Simulation summary

4H-SiC in P63mc, (10-10) surface, 10.7 Å film, hydrogen-capped; DFT-PBE; ionization potential: 5.00 eV
(11-20)-oriented rhombohedral ScZnInO4 surface in R3m, #160, 8.6 Å film; DFT-PBE; ionization potential: 5.39 eV
1T-SnSe2 in P-3m1, #164, two-dimensional (2D) nanosheet, 2 layers; HSE06@PBE; ionization potential: 6.37 eV
Ga3AlAs4 in P3m1, (11-20) surface, 8.0 Å film; HSE06@PBE; ionization potential: 5.63 eV
NaOH, two-dimensional (2D) nanosheet; DFT (LDA); ionization potential: 5.15 eV
(11-20)-oriented trigonal Ga2AsBi surface in P3m1, #156, 6.5 Å film; DFT (LDA); ionization potential: 4.74 eV
(100)-oriented rutile SnO2 surface, 7.3 Å film; DFT-PBE; ionization potential: 7.97 eV; vs experimental value: SnO2 (P42/mnm): ionisation energy = 7.9 eV (valence band maximum relative to vacuum)
MgSnSTe in R3m, (11-20) surface, 18.3 Å film; DFT-PBE; ionization potential: 4.13 eV
(0001)-oriented rhombohedral GaAlO3 surface in R-3, #148, 17.7 Å film; PW91; ionization potential: 6.66 eV
rhombohedral GeBi2Te4 in R-3m, #166, two-dimensional (2D) nanosheet, 2 layers; rev-vdW-DF2; ionization potential: 5.04 eV
cinnabar-type HgSe in P3121, (10-10) surface, 13.5 Å film; DFT (LDA); ionization potential: 5.84 eV; vs experimental value: HgSe (F-43m): ionisation energy = 5.8 eV (photoelectric threshold)
Cs2BrI in P4/mmm, (110) surface, 9.3 Å film; HSE06@PBE; ionization potential: 5.78 eV
(11-20)-oriented trigonal ordered Mg0.5Cd0.5Te surface in P3m1, #156, 9.1 Å film; DFT (LDA); ionization potential: 5.82 eV
(001)-oriented rock salt MgS surface in Fm-3m, #225, 13.1 Å film; r²SCAN+rVV10; ionization potential: 5.81 eV
(110)-oriented zinc blende Si0.5Ge0.5 surface, 3.9 Å film, hydrogen-capped; DFT-PBEsol; ionization potential: 4.97 eV
cattierite (CoS2), (001) surface plane, 5.4 Å film; DFT-PBEsol; ionization potential: 4.89 eV
(100)-oriented orthorhombic Ta2O5 surface in Cmmm, #65, 9.7 Å film; DFT (r2SCAN); ionization potential: 6.39 eV
(11-20)-oriented N-phase NaNbO3 surface, 10.8 Å film; DFT-PBE; ionization potential: 6.52 eV
ZnWO4 in P2/c, (001) surface, 5.0 Å film; vdW-DF; ionization potential: 7.76 eV
(110)-oriented zinc blende AlSb surface, 8.7 Å film; PBEsol+D3; ionization potential: 4.87 eV; vs experimental value: ionisation energy = 5.22 eV ((110) face)
ordered ZrNCl0.75I0.125Br0.125, two-dimensional (2D) nanosheet; HSE06@PBE (remark: doubtful); ionization potential: 7.22 eV
(11-20)-oriented wurtzite CdTe surface in P63mc, #186, 9.3 Å film; HSE06@PBE; ionization potential: 5.87 eV; vs experimental value: CdTe (F-43m): ionisation energy = 5.72 eV
(0001)-oriented alpha-quartz SiO2 surface, 5.5 Å film; HSE06+D3(BJ); ionization potential: 9.48 eV; vs experimental value: SiO2 (amorphous): ionisation energy = 9.4 eV
(001)-oriented monoclinic ZnSnO3 surface in C2/m, #12, 11.8 Å film; DFT-PBEsol; ionization potential: 7.77 eV
(11-20)-oriented wurtzite InSb surface, 9.4 Å film; DFT-PBE; ionization potential: 4.77 eV; vs experimental value: InSb (F-43m): ionisation energy = 4.9 eV
(111)-oriented vacancy-ordered double perovskite Cs2SnI6 surface, 20.0 Å film; DFT-PBEsol; ionization potential: 5.59 eV; vs experimental value: Cs2SnI6 (Fm-3m): ionisation energy = 5.94 eV (powder, 300 K, UPS)
w-BN in P63mc, (10-10) surface, 8.8 Å film; DFT-PBE; ionization potential: 6.45 eV
(010)-oriented orthorhombic AlNbO4 surface in Pbcn, #60, 5.6 Å film; DFT-PBEsol; ionization potential: 7.45 eV
(100)-oriented monoclinic Sc5InN6 surface in C2/m, #12, 6.8 Å film; rSCAN; ionization potential: 3.95 eV
(11-20)-oriented rhombohedral NaYS2 surface in R-3m, #166, 7.9 Å film; DFT-PBE; ionization potential: 5.00 eV
HfVO4 in P21, (001) surface, 9.9 Å film; vdW-DF-cx; ionization potential: 2.64 eV
(10-10)-oriented wurtzite AlAs surface in P63mc, #186, 14.0 Å film; PBE+D3(BJ)+SOC; ionization potential: 5.25 eV; vs experimental value: AlAs (F-43m): ionisation energy = 6 eV